Simulation summary

1. Hg2Ta3Se6 (R3m, rhombohedral): r2SCAN+rVV10 volume 23.1 Å³/atom
2. Tl2PdAs4Se6S2 (P-1, triclinic): r2SCAN+rVV10 volume 26.3 Å³/atom
3. MoRu3Si4 (R3, rhombohedral): r2SCAN meta-GGA volume 13.3 Å³/atom
4. PH2F3 (Imm2, orthorhombic): r2SCAN+rVV10 volume 11.2 Å³/atom
5. Cd4SeS3 (I-42m, tetragonal): HSE06 hybrid DFT volume 26.3 Å³/atom
6. Li3AgPb2Te4 (P-3m1, trigonal): r2SCAN+rVV10 volume 27.8 Å³/atom
7. TaSi2 (I4/mmm, tetragonal): DFT (PBEsol) volume 14.4 Å³/atom; vs observed: TaSi2 (P6422): volume 14.47 Å³/atom (diffraction)
8. HXeF (R3m, rhombohedral): r2SCAN+rVV10 volume 21.0 Å³/atom
9. MnCoB2 (Pmc2_1, orthorhombic): r2SCAN meta-GGA volume 8.0 Å³/atom
10. K2CaPb(CO3)2F2 (Pmm2, orthorhombic): rev-vdW-DF2 volume 15.4 Å³/atom
11. VO(AsO4) (P4/n, tetragonal): r2SCAN+rVV10 volume 11.4 Å³/atom; vs observed: VO(AsO4) (P21/c): volume 11.92 Å³/atom (298 K, diffraction)
12. MnV4S8 (F-43m, cubic): r2SCAN meta-GGA volume 18.3 Å³/atom
13. zinc-blende AlSb: r2SCAN+rVV10 volume 29.2 Å³/atom; vs observed: volume 28.86 Å³/atom (diffraction)
14. Cs3Cu5O4 (P21/c): r2SCAN+U volume 22.9 Å³/atom; vs observed: volume 23.04 Å³/atom (diffraction)
15. ScNbO4 (P2_12_12, orthorhombic): r2SCAN meta-GGA volume 11.7 Å³/atom
16. Ag2CdTiS4 (Pmn2_1, orthorhombic): r2SCAN+rVV10 volume 22.9 Å³/atom